DFT results

[DFT (r2SCAN)] HgZn3S2Te2 (R3m): lowest zone-centre optic mode frequency (negative when imaginary) = 18.96 cm⁻¹
[hybrid DFT (HSE06)] MgCd2ZnSe4 (P-42m) (remark: doubtful: it includes the strain energy of another functional's geometry): ΔE_f = -0.94 eV per atom
[PET-OMat-S (machine-learned potential)] CuRh (P4mm, tetragonal): cell volume per atom = 13.1 Å³/atom
[mBEEF] ordered Sr₂.₅Ca₀.₅Ag₂Zn (C2/m, monoclinic): cell volume per atom = 29.6 Å³/atom
[r2SCAN+D3(BJ)-ATM] LuNbS₄ (I4₁/a, tetragonal) (remark: doubtful: it includes the strain energy of another functional's geometry): ΔE_f = -1.48 eV per atom
[vdW-DF3-opt1] Ir₂Nb (I4/mmm, tetragonal): lowest zone-centre optic mode frequency (negative when imaginary) = 75.65 cm⁻¹
[r2SCAN-L] OV (P4/nmm, tetragonal): density of electronic states g(E) within roughly 0.2 eV on either side of the Fermi level = 0.715 states/eV per atom, average Fermi velocity = 3.586 10⁵ m/s
[hybrid DFT (HSE06)] MgAgAs-type ErPtSb (remark: doubtful): computed E_gap = 0.59 eV
[DFT (PBEsol)] As₅Ga₃In₄N₂ (R3m, rhombohedral): lowest zone-centre optic mode frequency (negative when imaginary) = 24.47 cm⁻¹
[HSE06+D3(BJ)] NbSnS2Se2 (P-6m2), at 0.5 GPa: computed E_gap = 0.00 eV
[PET-OMat-S (machine-learned potential)] Fe₃Pt₆ScZr₂ (C2/m, monoclinic): compression modulus = 149 GPa
[r2SCAN+rVV10] BrNTi (R3̄m, rhombohedral), using the ZrNBr cell parameters: computed minimum direct band gap = 1.459 eV
[MACE-MPA-0 (machine-learned potential)] NbSe (P-6m2): lowest zone-centre optic mode frequency (negative when imaginary) = 182.7 cm⁻¹
[r2SCAN+D4] AuBr₃Cs₄ (Cmmm, orthorhombic): orientationally averaged electronic relative permittivity ε_r,∞ = 2.715, long-wavelength refractive index n_∞ averaged over polarisation directions = 1.648
[DFT (PBEsol)] Ga₃GeMg₆Si₂ (C2, monoclinic): density of electronic states g(E) within roughly 0.4 eV on either side of the Fermi level = 0.233 states/eV per atom
[DFT-LDA] AsBCa₃O₃ (P6₃/mmc, hexagonal): ΔE_f = -2.61 eV per atom
[r2SCAN+SOC] In3Al2PSb4 (R3m): cell volume per atom = 30.8 Å³/atom
[MS-B86bl] SrVO2 (R-3m), on the lattice of CaVO2: density of electronic states g(E) within roughly 0.2 eV on either side of the Fermi level = 0.734 states/eV per atom, average Fermi velocity = 0.597 10⁵ m/s, spin polarization ratio near the Fermi energy = 92.09 %, largest local spin magnetic moment μ_spin = 2.499 Bohr magnetons
[DFT (r2SCAN)] LaLuO₈V₂ (I4̄m2, tetragonal): average lattice thermal conductivity at 300 K = 4.120 W/m·K, κ_L (⊥ c, 300 K) = 3.920 W/m·K, c-axis component of the lattice thermal conductivity tensor at 300 K = 4.522 W/m·K, orientation-averaged phonon thermal conductivity at 300 K for isotopically pure material = 4.123 W/m·K
[HISS] PSr (C2/m, monoclinic): cell volume per atom = 31.8 Å³/atom [experiment: PSr (P-62m): volume = 28.14 Å³/atom (diffraction)]
[HSEsol] zinc blende SZn (F4̄3m, cubic), biaxially strained by -2% in the (111) plane: computed minimum direct band gap = 3.268 eV [experiment: unstrained SZn (sphalerite, F-43m): band gap = 3.67 eV]
[DFT (PBEsol)] Ir₂Mo₂RhRu₃ (Amm2, orthorhombic): compression modulus = 343 GPa
[LMBJ] SSe₂ (C2, monoclinic), +2.4% (010) biaxial strain, out-of-plane dimension fixed: computed E_gap = 1.57 eV
[DFT (PBEsol)] Ba₂IN (R3̄m, rhombohedral): cell volume per atom = 30.5 Å³/atom
[DFT (r2SCAN)] NTaW (P4/nmm, tetragonal): basal-plane resistivity due to electron-phonon scattering at 300 K = 9.932 μΩ·cm, e-ph resistivity at 300 K (I ∥ c) = 57.71 μΩ·cm, electron-phonon coupling constant λ = 0.442, mean free path l_e of conduction electrons at 300 K = 15.44 nm
[N12] Ba4AsCl5 (Immm): orientationally averaged electronic relative permittivity ε_r,∞ = 3.705, long-wavelength refractive index n_∞ averaged over polarisation directions = 1.925
[hybrid DFT (HSE06)] Pt₃RuSr₈ (Pm3̄m, cubic) (remark: without LO-TO splitting): highest Γ-point phonon frequency = 148 cm⁻¹
[hybrid DFT (HSE06)] ordered In₀.₄Ga₀.₄Al₀.₂Sb (R3m, rhombohedral): computed minimum direct band gap = 0.301 eV
[DFT (r2SCAN)] F₆PdTl₂ (Fm3̄m, cubic), uniaxially strained by -1.5% along [110]: cell volume per atom = 17.3 Å³/atom
[hybrid DFT (HSE06)] BO₃PSr₃ (P6₃/mmc, hexagonal): computed E_gap = 2.92 eV
[DFT (PBEsol)] zircon LuO₄V, uniaxially strained by +1% along [110]: low-frequency dielectric constant = 12.1
[DD-RSH-CAM] ordered MgSe₀.₅Te₀.₅ (I4̄2d, tetragonal), at a pressure of 1.5 GPa: computed E_gap = 3.80 eV